Relaxed structures from a DFT study of Ni on Al's site in MgAl2O4 (Fd-3m)

They can include metastable forms and reference structures, such as a clean host or a free molecule. Learned potentials proposed many of the starting structures, and made any amorphous part.

A periodic cell (Al51Mg26NiO104, charge -2, atomic moments summing to 1 μB), relaxed in r2SCAN:
182
Lattice="12.1271 4.0424 0 4.0424 0 12.1271 0 -12.1271 4.0424" pbc="T T T"
Mg 9.066 1.025 1.022
O 4.178 0.023 1.808
O 1.923 -2.102 1.936
O 9.995 -2.137 1.917
O 12.238 0.137 1.939
Al 2.028 -4.019 2.039
Al 8.09 -2.027 2.022
Al 6.06 -0.011 2.003
Al 12.128 2.038 2.045
O 3.941 -4.145 2.14
O 6.189 -1.923 2.128
O 7.975 -0.119 2.132
O 10.196 2.129 2.136
Mg 7.079 -5.049 3.041
Mg 11.111 -1.001 3.026
Mg 3.053 -0.922 3.058
O 6.169 -8.191 3.941
O 12.004 -5.965 3.907
O 3.939 -5.948 3.941
O 10.215 -4.157 3.909
O 2.135 -4.148 3.939
O 7.982 -1.916 3.93
O 6.181 -0.12 3.929
O 11.974 2.115 3.948
Al 8.076 -8.084 4.046
Al 2.023 -6.07 4.044
Al 10.104 -6.069 4.034
Al 12.125 -4.04 4.024
Al 6.063 -2.015 4.04
Al 8.071 -0.003 4.044
Al 10.075 2.016 4.042
O 4.161 -10.271 4.101
O 1.879 -7.968 4.116
O 9.992 -7.983 4.148
O 8.199 -6.177 4.147
Al 4.046 -4.032 4.05
O 5.959 -3.92 4.147
O 4.151 -2.117 4.147
O 12.232 -2.115 4.141
O 1.806 0.026 4.183
O 9.98 0.104 4.152
O 8.173 1.906 4.151
Mg 0.968 -11.168 5.011
Mg 9.126 -3.021 5.036
Mg 5.044 1.016 5.048
Mg 13.137 1.02 5.047
Mg 5.033 -7.09 5.102
O 5.952 -10.242 5.942
O 1.913 -6.182 5.947
O 10.004 -6.178 5.944
O 4.157 -3.919 5.943
O 12.206 -3.926 5.911
O 5.959 -2.12 5.942
O 3.872 -8.306 6.007
O 8.183 -7.978 5.951
O 8.191 0.105 5.958
O 9.983 1.902 5.956
Al 4.001 -10.155 6.058
O 2.059 -10.058 6.101
Al 2.024 -8.137 6.063
Al 10.086 -8.089 6.068
Al 8.087 -6.056 6.067
O 8.01 -4.144 6.131
Al 6.083 -4.03 6.064
Al 4.043 -2.021 6.064
Al 12.142 -2.027 6.058
Al 10.106 0 6.064
Al 14.128 4.03 6.063
O 11.984 -8.202 6.185
O 6.185 -5.928 6.17
O 2.126 -1.922 6.184
O 10.229 -1.902 6.17
O 3.928 -0.123 6.184
O 12.021 -0.105 6.169
Mg 7.02 -9.075 7.092
Mg 3.041 -5.058 7.079
Mg 11.149 -5.062 7.068
Mg 7.075 -1.021 7.079
O 3.802 -10.454 7.845
O 1.963 -8.307 7.912
O 6.279 -4.069 7.944
Al 2.015 -10.156 8.047
O 10.178 -8.206 7.985
O 8.024 -5.905 7.957
O 3.934 -1.926 7.98
O 12.039 -1.906 7.976
O 10.231 -0.104 7.975
Ni 4.04 -8.084 8.089
Al 12.082 -8.102 8.113
Al 6.07 -6.014 8.122
Al 8.131 -4.026 8.056
Al 10.137 -2.016 8.084
Al 4.038 -0.01 8.077
Al 12.141 0.003 8.082
Al 14.149 2.015 8.087
O 12.187 -6.222 8.212
O 10.034 -3.921 8.184
O 8.238 -2.115 8.179
O 5.95 0.105 8.188
O 14.032 0.12 8.198
O 12.23 1.916 8.196
O 6.12 -7.863 8.259
O 4.283 -5.715 8.324
Mg 9.063 -7.066 9.101
Mg 5.032 -3.12 9.069
Mg 13.192 -3.051 9.078
Mg 9.101 1.002 9.101
O 12.201 -7.984 10.038
O 14.027 -6.199 10
O 8.228 -3.926 9.984
O 10.016 -2.13 9.99
O 4.144 0.102 9.988
O 12.237 0.119 9.995
O 14.022 1.924 9.999
Al 8.069 -10.1 10.112
Al 6.059 -8.032 10.107
O 6.026 -6.111 10.068
Al 12.124 -6.072 10.102
Al 4.083 -6.013 10.111
Al 10.126 -4.039 10.101
Al 8.084 -2.038 10.082
Al 6.056 -0.024 10.088
Al 14.152 0.011 10.124
Al 12.121 2.027 10.105
O 6.171 -9.987 10.222
O 4.212 -7.862 10.167
O 10.208 -5.949 10.225
O 12.029 -4.15 10.218
O 6.162 -1.941 10.191
O 14.26 -1.885 10.227
O 7.973 -0.137 10.188
O 10.217 2.137 10.21
O 8.005 -8.201 10.259
O 3.907 -4.064 10.319
Mg 3.051 -9.08 11.068
Mg 11.086 -9.106 11.133
Mg 11.146 -1.025 11.105
Mg 15.16 3.019 11.114
Mg 7.117 -5.001 11.159
O 7.98 -10.012 12.029
O 14.253 -8.207 12.022
O 12.012 -5.95 12.022
O 10.22 -4.144 12.021
O 7.978 -1.939 11.98
O 6.169 -0.134 11.986
O 12.01 2.138 12.012
Al 6.062 -10.1 12.126
O 6.206 -8.202 12.055
Al 8.087 -8.087 12.145
Al 10.107 -6.058 12.136
O 3.923 -5.898 12.068
Al 12.136 -4.043 12.123
Al 6.064 -2.021 12.127
Al 14.16 -2.014 12.127
O 14.222 -0.098 12.05
Al 8.102 -0.027 12.088
Al 10.095 2.014 12.127
O 4.146 -10.222 12.229
Al 4.025 -4.015 12.166
O 14.043 -3.937 12.228
O 12.244 -2.138 12.242
O 10.032 0.098 12.204
O 9.997 -7.97 12.261
O 8.208 -6.162 12.263
O 5.958 -3.909 12.269
O 4.15 -2.103 12.274
Mg 5.055 -7.066 13.117
Mg 13.133 -7.078 13.128
Mg 9.094 -3.019 13.141
O 5.952 -10.23 14.038
O 12.241 -3.94 14.036
Al 4.041 -10.109 14.132
O 8.197 -7.973 14.058
O 10.002 -6.167 14.051
Al 14.153 -4.049 14.131
O 3.93 -8.196 14.238
Al 10.101 -8.079 14.166
Al 8.086 -6.061 14.165
O 14.253 -5.96 14.245
O 12.013 -8.188 14.26
O 6.175 -5.94 14.258
Mg 7.071 -9.104 15.179

A periodic cell (Al51Mg26NiO104, atomic moments summing to 1 μB), relaxed in r2SCAN:
182
Lattice="12.1271 4.0424 0 4.0424 0 12.1271 0 -12.1271 4.0424" pbc="T T T"
Mg 9.099 1.006 1.007
O 1.912 -2.132 1.912
O 9.994 -2.129 1.907
O 4.148 0.114 1.918
O 12.238 0.108 1.909
Al 2.022 -4.044 2.024
Al 8.082 -2.019 2.019
Al 6.06 0.005 2.026
Al 12.127 2.019 2.019
O 3.934 -4.153 2.136
O 6.171 -1.907 2.133
O 7.972 -0.107 2.131
O 10.217 2.126 2.127
Mg 7.077 -5.05 3.033
Mg 3.027 -1.011 3.035
Mg 11.115 -1.01 3.028
O 6.175 -8.194 3.939
O 3.933 -5.957 3.94
O 12.015 -5.952 3.923
O 2.132 -4.154 3.935
O 10.21 -4.151 3.922
O 7.972 -1.909 3.931
O 6.169 -0.105 3.936
O 12.019 2.127 3.93
Al 6.063 -10.103 4.046
Al 8.089 -8.084 4.043
Al 2.019 -6.067 4.045
Al 10.107 -6.062 4.036
Al 4.043 -4.045 4.047
Al 12.119 -4.039 4.034
Al 6.062 -2.02 4.044
Al 8.085 0.001 4.044
Al 10.108 2.016 4.04
O 10.001 -7.975 4.147
O 8.197 -6.173 4.15
O 12.235 -2.127 4.146
O 4.15 -10.212 4.152
O 1.905 -7.976 4.152
O 5.954 -3.933 4.155
O 4.151 -2.133 4.155
O 1.91 0.115 4.151
O 9.997 0.106 4.151
O 8.201 1.906 4.154
Mg 1 -11.12 5.045
Mg 9.098 -3.029 5.048
Mg 5.061 -7.069 5.063
Mg 5.059 1.026 5.06
Mg 13.138 1.009 5.054
O 8.203 -7.973 5.948
O 10.003 -6.174 5.947
O 12.21 -3.929 5.932
O 5.945 -10.209 5.959
O 1.9 -6.178 5.953
O 4.152 -3.938 5.96
O 5.953 -2.132 5.956
O 8.196 0.109 5.954
O 10.002 1.908 5.953
Al 4.028 -10.104 6.056
Al 1.987 -8.091 6.071
Al 10.11 -8.087 6.06
Al 8.096 -6.059 6.062
Al 6.067 -4.045 6.067
Al 4.043 -2.021 6.064
Al 12.118 -2.02 6.06
Al 10.107 0 6.063
Al 8.094 2.021 6.068
O 2.123 -10.01 6.161
O 3.907 -8.201 6.156
O 12.018 -8.2 6.172
O 6.186 -5.956 6.178
O 7.978 -4.145 6.171
O 2.132 -1.909 6.171
O 10.21 -1.907 6.174
O 3.933 -0.104 6.168
O 12.017 -0.108 6.173
Mg 7.092 -9.101 7.068
Mg 3.026 -5.068 7.068
Mg 11.114 -5.048 7.076
Mg 7.075 -1.008 7.073
O 1.994 -8.226 7.941
O 3.912 -9.986 7.971
O 10.212 -8.204 7.972
O 8.004 -5.934 7.972
O 6.176 -4.157 7.977
O 3.935 -1.909 7.973
O 12.012 -1.905 7.973
O 10.215 -0.105 7.975
Al 1.983 -10.093 8.078
Ni 4.043 -8.085 8.085
Al 12.121 -8.091 8.086
Al 6.102 -6.077 8.092
Al 8.092 -4.035 8.084
Al 10.105 -2.015 8.087
Al 4.043 0.003 8.081
Al 12.127 0 8.083
Al 14.151 2.021 8.083
O 6.092 -7.944 8.228
O 4.173 -6.184 8.198
O 12.208 -6.192 8.198
O 10 -3.923 8.198
O 8.193 -2.126 8.197
O 5.954 0.113 8.192
O 14.044 0.106 8.191
O 12.241 1.909 8.196
Mg 9.098 -7.078 9.093
Mg 5.059 -3.03 9.092
Mg 13.121 -3.026 9.102
Mg 9.097 1.011 9.099
O 4.178 -7.968 10.013
O 12.235 -7.981 9.999
O 5.962 -6.16 10.008
O 14.027 -6.171 9.992
O 8.195 -3.926 9.998
O 9.996 -2.125 10
O 4.151 0.112 9.991
O 12.241 0.107 9.996
O 14.042 1.908 9.995
Al 6.098 -8.078 10.098
Al 14.146 -8.081 10.103
Al 4.057 -6.065 10.113
Al 12.116 -6.068 10.108
Al 10.103 -4.04 10.11
Al 8.086 -2.018 10.108
Al 6.063 0.002 10.104
Al 14.153 -0.003 10.101
Al 12.13 2.02 10.108
O 6.185 -9.992 10.216
O 8.002 -8.197 10.237
O 10.209 -5.953 10.222
O 3.938 -4.156 10.209
O 12.009 -4.154 10.221
O 6.174 -1.909 10.216
O 14.268 -1.917 10.21
O 7.975 -0.107 10.218
O 10.218 2.13 10.22
Mg 3.024 -9.099 11.107
Mg 11.115 -9.098 11.121
Mg 7.085 -5.048 11.125
Mg 11.114 -1.005 11.119
Mg 15.161 3.031 11.113
O 7.978 -9.999 12.024
O 6.18 -8.193 12.017
O 14.258 -8.194 12.014
O 3.935 -5.957 12.018
O 12.015 -5.954 12.02
O 10.212 -4.152 12.023
O 7.975 -1.909 12.021
O 6.171 -0.11 12.016
O 14.262 -0.113 12.012
O 12.018 2.129 12.02
Al 6.067 -10.102 12.125
Al 8.093 -8.087 12.136
Al 10.105 -6.064 12.133
Al 4.046 -4.044 12.126
Al 12.123 -4.042 12.126
Al 6.064 -2.021 12.127
Al 14.149 -2.022 12.124
Al 8.082 0.002 12.129
O 4.152 -10.212 12.229
O 10.002 -7.976 12.248
O 8.197 -6.174 12.247
O 5.957 -3.932 12.239
O 14.038 -3.932 12.231
O 4.154 -2.133 12.233
O 12.237 -2.128 12.234
O 9.993 0.114 12.242
Mg 5.059 -7.075 13.137
Mg 13.136 -7.076 13.136
Mg 9.094 -3.031 13.142
O 5.952 -10.214 14.036
O 8.197 -7.976 14.045
O 9.998 -6.174 14.046
O 12.234 -3.93 14.034
Al 4.04 -10.104 14.142
Al 14.146 -4.042 14.142
Al 10.109 -8.085 14.155
Al 8.087 -6.065 14.155
O 3.931 -8.192 14.252
O 12.02 -8.197 14.262
O 6.175 -5.955 14.261
O 14.257 -5.953 14.251
Mg 7.068 -9.094 15.16

A periodic cell (Al23Mg12NiO48, charge -2, atomic moments summing to 1 μB), relaxed in r2SCAN with forces of up to 0.23 eV/Å left:
84
Lattice="-8.0847 -4.0424 4.0424 -4.0424 4.0424 8.0847 -4.0424 8.0847 -4.0424" pbc="T T T"
Al -3.997 6.033 -2.016
Al -6.047 8.063 -2.002
O -5.932 6.159 -1.912
O -9.933 3.943 -0.128
O -4.153 6.205 -0.059
O -5.966 7.963 -0.098
Al -2.001 2.006 0.008
Al -8.036 4.031 -0.03
Al -6.042 6.051 -0.001
O -3.918 1.89 0.123
O -6.124 4.138 0.106
O -7.936 5.893 0.053
Mg -7.101 0.993 1.019
Mg -11.13 4.961 0.988
Mg -7.075 9.074 1.054
O -8.329 7.865 1.797
O -3.925 0.094 1.925
O -2.119 1.895 1.925
O -7.938 4.123 1.872
O -6.16 5.939 1.903
O -10.153 1.974 1.974
Al -4.028 2.007 2.032
Al -6.048 4.037 2.011
Al -8.109 6.045 1.987
Al -10.129 8.029 2.016
Al -10.092 0.024 2.053
O -5.939 2.119 2.132
O -4.13 3.922 2.133
O -10.044 6.084 2.088
O -8.145 -0.138 2.19
O -12.246 3.933 2.167
Mg -5.072 7.076 3.049
Mg -5.041 -1.015 3.081
Mg -9.059 3.097 3.058
O -8.231 6.017 3.839
O -10.247 7.888 3.834
Ni -7.875 8.11 3.805
O -8.185 -1.961 3.942
O -4.139 2.127 3.939
O -5.937 3.93 3.931
O -9.945 -0.138 3.98
Al -8.078 -0.009 4.048
Al -4.027 4.032 4.046
Al -10.091 6.076 4.017
O -6.221 0.115 4.115
Al -6.061 2.01 4.051
Al -12.128 4.033 4.063
O -7.97 1.938 4.157
O -10.227 4.136 4.179
O -12.049 5.9 4.174
O -7.869 10.152 4.209
O -5.84 8.276 4.296
Mg -11.106 1 5.027
Mg -7.076 5.075 5.038
Mg -11.077 9.08 5.033
O -8.006 0.115 5.918
O -6.173 1.91 5.951
O -12.007 4.143 5.984
O -3.913 4.136 5.955
O -10.196 5.947 5.951
Al -8.074 2.017 6.06
Al -10.104 4.044 6.066
Al -12.107 6.057 6.06
O -12.21 7.967 6.144
Al -14.117 8.07 6.069
O -9.99 2.126 6.18
O -8.186 3.935 6.182
O -14.012 6.17 6.18
O -5.936 6.155 6.187
O -7.865 8.263 6.211
Mg -9.049 -1.023 7.085
Mg -5.027 2.993 7.089
Mg -9.056 7.07 7.052
O -8.188 2.132 7.977
O -9.99 3.928 7.987
O -12.162 6.21 7.956
Al -10.096 2.015 8.09
Al -8.076 4.032 8.094
Al -14.098 6.059 8.129
O -10.197 0.1 8.193
O -12.004 1.894 8.199
O -6.165 4.132 8.205
O -10.195 1.902 10
Al -12.115 2.012 10.12

A periodic cell (Al23Mg12NiO48, net moment 1 μB), relaxed in HSE06:
84
Lattice="-8.0847 -4.0424 4.0424 -4.0424 4.0424 8.0847 -4.0424 8.0847 -4.0424" pbc="T T T"
Al -4.034 6.057 -2.015
O -5.948 6.164 -1.916
O -9.996 3.919 -0.107
O -4.152 6.17 -0.109
O -5.957 7.967 -0.114
Al -2.018 2.02 -0.004
Al -8.082 4.043 -0.001
Al -6.063 6.062 -0.001
O -3.931 1.91 0.105
O -6.169 4.157 0.111
O -7.974 5.954 0.105
Mg -7.073 1.007 1.011
Mg -11.118 5.043 1.006
Mg -7.067 9.096 1.014
O -3.933 0.108 1.906
O -10.215 1.92 1.921
O -2.134 1.906 1.907
O -7.97 4.16 1.916
O -6.179 5.96 1.914
Al -2.022 -0.006 2.017
Al -4.042 2.019 2.02
Al -6.061 4.044 2.022
Al -8.093 6.065 2.01
O -8.168 -0.117 2.148
O -5.951 2.133 2.132
O -12.241 3.92 2.123
O -4.151 3.932 2.132
O -9.996 6.161 2.118
O -8.216 7.971 2.129
Mg -5.058 -1.008 3.031
Mg -9.093 3.038 3.033
Mg -5.033 7.065 3.028
O -8.196 -1.919 3.934
O -9.997 -0.114 3.922
O -4.152 2.128 3.935
O -5.953 3.935 3.933
O -8.21 6.199 3.928
O -10.124 7.947 3.898
Al -8.084 -0.002 4.041
Al -6.065 2.019 4.043
Al -12.129 4.038 4.04
Al -4.039 4.038 4.044
Al -10.141 6.078 4.031
Ni -8.087 8.083 4.042
O -7.973 1.914 4.148
O -10.214 4.162 4.147
O -12.043 5.934 4.15
O -6.172 0.11 4.159
O -6.047 8.219 4.183
O -7.959 9.966 4.152
Mg -11.111 1.005 5.05
Mg -7.069 5.064 5.053
Mg -11.135 9.101 5.054
O -8.001 0.113 5.933
O -12.011 4.149 5.947
O -10.221 5.957 5.943
O -6.183 1.909 5.952
O -3.929 4.142 5.958
O -7.952 8.194 5.953
Al -6.095 -0.006 6.072
Al -8.091 2.023 6.057
Al -10.107 4.046 6.057
Al -12.126 6.062 6.062
Al -14.147 8.077 6.067
O -9.999 2.135 6.169
O -8.197 3.939 6.165
O -14.032 6.165 6.181
O -5.944 6.172 6.171
O -12.243 7.975 6.177
Mg -9.096 -1.011 7.071
Mg -5.058 3.017 7.071
Mg -9.102 7.07 7.067
O -8.202 2.139 7.967
O -9.997 3.934 7.969
O -12.211 6.19 7.974
Al -10.105 2.019 8.083
Al -8.088 4.043 8.079
Al -14.113 6.045 8.093
O -10.214 0.105 8.197
O -12.009 1.9 8.2
O -6.174 4.147 8.191
O -10.213 1.903 9.997
Al -12.12 2.016 10.11
Al -14.117 4.044 10.095

A periodic cell (Al23Mg12NiO48, charge -1, net moment 2 μB), relaxed in HSE06:
84
Lattice="-8.0847 -4.0424 4.0424 -4.0424 4.0424 8.0847 -4.0424 8.0847 -4.0424" pbc="T T T"
Al -4.018 6.07 -2.014
Al -6.06 8.081 -2.015
O -5.948 6.175 -1.911
O -9.968 3.949 -0.125
O -4.161 6.195 -0.087
O -5.967 7.974 -0.107
Al -2.017 2.024 -0.002
Al -8.069 4.043 -0.014
Al -6.061 6.064 0
O -3.93 1.907 0.113
O -6.156 4.153 0.106
O -7.961 5.933 0.085
Mg -7.087 1.013 1.01
Mg -11.13 5.014 0.995
Mg -7.081 9.092 1.02
O -3.934 0.109 1.913
O -10.181 1.948 1.944
O -2.133 1.91 1.912
O -7.959 4.136 1.885
O -6.174 5.953 1.912
Al -10.099 0.025 2.026
Al -4.04 2.021 2.021
Al -6.063 4.047 2.015
Al -8.104 6.057 2.013
O -8.242 7.925 1.999
Al -10.108 8.06 2.017
O -5.948 2.133 2.13
O -4.147 3.933 2.128
O -10.026 6.137 2.098
O -8.174 -0.116 2.151
O -12.25 3.949 2.158
Mg -5.051 -1.013 3.046
Mg -9.077 3.071 3.047
Mg -5.06 7.077 3.04
O -8.195 -1.927 3.93
O -4.15 2.136 3.929
O -5.946 3.931 3.93
O -8.24 6.042 3.884
O -10.124 7.926 3.883
O -9.973 -0.116 3.951
Al -8.083 -0.001 4.042
Al -6.063 2.018 4.044
Al -4.039 4.043 4.04
Al -10.111 6.058 4.021
Ni -8.083 8.085 4.042
O -6.192 0.116 4.133
Al -12.139 4.042 4.056
O -7.97 1.926 4.155
O -10.24 4.136 4.166
O -12.039 5.933 4.163
O -6.042 8.244 4.201
O -7.925 10.127 4.199
Mg -11.115 1.013 5.038
Mg -7.078 5.056 5.047
Mg -11.105 9.092 5.045
O -7.991 0.116 5.933
O -3.928 4.154 5.947
O -6.17 1.91 5.954
O -12.018 4.154 5.969
O -10.213 5.953 5.951
Al -8.08 2.018 6.062
Al -10.111 4.046 6.062
Al -12.125 6.063 6.063
Al -14.14 8.081 6.065
O -7.923 8.244 6.085
O -9.994 2.132 6.176
O -8.195 3.931 6.179
O -14.037 6.174 6.176
O -5.953 6.174 6.173
O -12.231 7.973 6.158
Mg -9.079 -1.013 7.074
Mg -5.045 3.029 7.08
Mg -9.085 7.077 7.064
O -8.196 2.136 7.975
O -9.996 3.933 7.978
O -12.211 6.195 7.963
Al -10.104 2.021 8.084
Al -8.084 4.042 8.087
Al -14.139 6.07 8.106
O -10.212 0.109 8.192
O -12.012 1.907 8.195
O -6.177 4.154 8.196
O -10.214 1.91 9.992
Al -12.128 2.025 10.108

A periodic cell (Al23Mg12NiO48, charge -2, net moment 1 μB), relaxed in HSE06 with forces of up to 0.14 eV/Å left:
84
Lattice="-8.0847 -4.0424 4.0424 -4.0424 4.0424 8.0847 -4.0424 8.0847 -4.0424" pbc="T T T"
Al -4 6.115 -2.015
Al -6.069 8.092 -2.002
O -5.948 6.2 -1.918
O -9.896 3.999 -0.16
Al -8.032 4.042 -0.052
O -4.187 6.208 -0.071
O -6 7.973 -0.083
Al -2.024 2.029 -0.009
Al -6.062 6.063 0.001
O -3.938 1.916 0.105
O -6.122 4.153 0.082
O -7.938 5.921 0.069
Mg -7.1 1.025 1.004
Mg -11.17 4.921 0.956
Mg -7.103 9.077 1.07
O -7.923 4.085 1.811
O -3.942 0.113 1.915
O -2.144 1.922 1.913
O -6.174 5.928 1.919
Al -10.104 0.069 2.019
O -10.135 1.993 1.991
Al -4.04 2.021 2.022
Al -6.054 4.036 2.001
Al -8.122 6.012 2.013
O -8.262 7.859 1.966
Al -10.103 8.014 2.024
O -5.937 2.121 2.128
O -4.138 3.93 2.126
O -10.073 6.091 2.051
O -8.168 -0.114 2.156
O -12.285 3.999 2.231
Mg -5.047 -1.025 3.06
Mg -9.037 3.162 3.086
Mg -5.11 7.09 3.064
O -8.321 5.716 3.805
O -8.204 -1.937 3.921
O -4.142 2.126 3.937
O -5.934 3.92 3.934
O -10.157 7.86 3.865
O -9.969 -0.114 3.956
Al -8.083 -0.001 4.041
Al -4.038 4.04 4.037
Al -10.113 6.013 4.001
Ni -8.083 8.085 4.042
O -6.198 0.115 4.13
Al -6.055 2.014 4.05
Al -12.175 4.044 4.095
O -7.96 1.935 4.165
O -10.311 4.086 4.201
O -12.056 5.923 4.188
O -6.008 8.31 4.22
O -7.845 10.453 4.278
Mg -11.12 1.027 5.024
Mg -7.08 5.048 5.046
Mg -11.055 9.08 5.021
O -7.996 0.115 5.927
O -3.93 4.167 5.934
O -10.205 5.93 5.95
O -6.16 1.894 5.962
O -12.045 4.153 6.005
Al -8.073 2.013 6.07
Al -10.126 4.038 6.07
Al -12.125 6.063 6.063
O -12.205 7.974 6.123
Al -14.124 8.089 6.056
O -7.903 8.311 6.118
O -9.995 2.123 6.188
O -8.193 3.919 6.192
O -14.044 6.197 6.177
O -5.964 6.189 6.163
Mg -9.062 7.092 7.015
Mg -9.065 -1.024 7.079
Mg -5.044 3.036 7.079
O -12.194 6.206 7.938
O -8.188 2.13 7.983
O -9.996 3.93 7.985
Al -10.103 2.022 8.084
Al -8.086 4.044 8.089
Al -14.138 6.114 8.125
O -10.211 0.114 8.184
O -12.019 1.912 8.188
O -6.189 4.165 8.193
O -10.214 1.919 9.981
Al -12.136 2.031 10.101

A periodic cell (Al23Mg12NiO48, charge -1, net moment 2 μB), relaxed in DD-RSH-CAM with forces of up to 0.11 eV/Å left:
84
Lattice="-8.0847 -4.0424 4.0424 -4.0424 4.0424 8.0847 -4.0424 8.0847 -4.0424" pbc="T T T"
Al -4.015 6.073 -2.011
Al -6.06 8.08 -2.015
O -5.945 6.176 -1.91
O -9.965 3.947 -0.128
O -4.165 6.199 -0.088
O -5.963 7.97 -0.112
Al -2.017 2.025 -0.003
Al -8.07 4.043 -0.013
Al -6.061 6.064 0
O -3.926 1.903 0.117
O -6.16 4.158 0.111
O -7.957 5.928 0.086
Mg -7.086 1.013 1.01
Mg -11.13 5.015 0.995
Mg -7.083 9.089 1.015
O -3.93 0.113 1.91
O -10.183 1.947 1.943
O -2.136 1.906 1.908
O -7.955 4.137 1.882
O -6.177 5.952 1.91
Al -10.096 0.028 2.029
Al -4.04 2.021 2.021
Al -6.063 4.048 2.015
Al -8.107 6.053 2.01
O -8.248 7.919 1.995
Al -10.112 8.056 2.013
O -5.944 2.137 2.134
O -4.151 3.929 2.132
O -10.025 6.138 2.1
O -8.175 -0.119 2.155
O -12.253 3.948 2.161
Mg -5.052 -1.014 3.045
Mg -9.077 3.07 3.048
Mg -5.055 7.08 3.043
O -8.199 -1.924 3.926
O -9.969 -0.119 3.95
O -4.154 2.14 3.925
O -5.942 3.926 3.926
O -8.246 6.037 3.878
O -10.129 7.92 3.877
Al -8.082 -0.001 4.042
Al -6.064 2.017 4.045
Al -4.039 4.043 4.039
Al -10.114 6.054 4.018
Ni -8.083 8.085 4.042
O -6.196 0.119 4.135
Al -12.138 4.042 4.056
O -7.966 1.924 4.159
O -10.243 4.138 4.17
O -12.038 5.928 4.167
O -6.037 8.25 4.207
O -7.919 10.132 4.205
Mg -11.115 1.014 5.039
Mg -7.08 5.052 5.045
Mg -11.11 9.089 5.043
O -7.99 0.119 5.929
O -3.924 4.159 5.943
O -10.215 5.951 5.947
O -6.172 1.907 5.952
O -12.014 4.158 5.965
Al -8.079 2.018 6.062
Al -10.111 4.047 6.062
Al -12.125 6.063 6.063
Al -14.14 8.08 6.065
O -7.917 8.25 6.089
O -9.99 2.137 6.18
O -8.199 3.926 6.183
O -14.036 6.176 6.18
O -5.951 6.178 6.175
O -12.236 7.969 6.162
Mg -9.08 -1.013 7.074
Mg -5.043 3.033 7.082
Mg -9.083 7.08 7.069
O -8.2 2.14 7.971
O -9.992 3.93 7.974
O -12.212 6.199 7.959
Al -10.104 2.021 8.084
Al -8.084 4.043 8.087
Al -14.135 6.073 8.109
O -10.216 0.113 8.196
O -12.008 1.903 8.199
O -6.181 4.159 8.2
O -10.218 1.906 9.988
Al -12.129 2.025 10.108

A periodic cell (Al23Mg12NiO48, charge -2, net moment 1 μB), relaxed in DD-RSH-CAM:
84
Lattice="-8.0847 -4.0424 4.0424 -4.0424 4.0424 8.0847 -4.0424 8.0847 -4.0424" pbc="T T T"
Al -4.001 6.104 -2.012
Al -6.067 8.085 -2.003
O -5.945 6.193 -1.916
O -9.908 3.984 -0.154
O -4.186 6.216 -0.069
O -5.993 7.967 -0.092
Al -2.021 2.027 -0.008
Al -8.041 4.043 -0.042
Al -6.062 6.063 0
O -3.929 1.908 0.113
O -6.129 4.159 0.091
O -7.938 5.912 0.068
Mg -7.103 1.02 1.008
Mg -11.159 4.943 0.967
Mg -7.104 9.077 1.05
O -7.928 4.101 1.826
O -3.938 0.115 1.913
O -2.144 1.913 1.913
O -6.177 5.934 1.916
O -8.274 7.858 1.935
Al -10.104 0.065 2.021
O -10.144 1.986 1.98
Al -4.04 2.021 2.021
Al -6.057 4.043 2.002
Al -8.121 6.023 2.011
Al -10.104 8.02 2.021
O -5.937 2.13 2.129
O -4.143 3.928 2.129
O -10.063 6.098 2.062
O -8.171 -0.121 2.168
O -12.28 3.984 2.217
Mg -5.049 -1.02 3.063
Mg -9.049 3.142 3.076
Mg -5.091 7.092 3.065
O -8.313 5.785 3.812
O -8.207 -1.942 3.918
O -4.151 2.135 3.929
O -5.933 3.92 3.927
O -10.19 7.858 3.85
O -9.957 -0.121 3.955
Al -8.083 0 4.042
Al -6.059 2.016 4.049
Al -4.037 4.042 4.038
Al -10.114 6.023 4.004
Ni -8.083 8.085 4.042
O -6.209 0.121 4.13
Al -12.166 4.043 4.084
O -7.958 1.941 4.166
O -10.299 4.101 4.196
O -12.057 5.913 4.187
O -5.975 8.312 4.234
O -7.853 10.384 4.272
Mg -11.117 1.02 5.021
Mg -7.084 5.047 5.041
Mg -11.074 9.077 5.02
O -7.995 0.121 5.916
O -3.924 4.165 5.933
O -10.209 5.934 5.948
O -6.168 1.9 5.957
O -12.034 4.159 5.996
Al -8.075 2.015 6.065
Al -10.123 4.043 6.068
Al -12.125 6.063 6.063
O -12.216 7.968 6.131
Al -14.127 8.084 6.059
O -7.891 8.312 6.15
O -9.996 2.13 6.188
O -8.199 3.92 6.193
O -14.041 6.193 6.179
O -5.955 6.185 6.169
Mg -9.06 7.092 7.034
Mg -9.062 -1.019 7.076
Mg -5.039 3.038 7.085
O -12.193 6.215 7.939
O -8.196 2.135 7.974
O -9.995 3.928 7.981
Al -10.104 2.021 8.084
Al -8.086 4.042 8.089
Al -14.137 6.104 8.123
O -10.213 0.115 8.188
O -12.012 1.907 8.196
O -6.191 4.165 8.2
O -10.212 1.912 9.981
Al -12.133 2.027 10.104
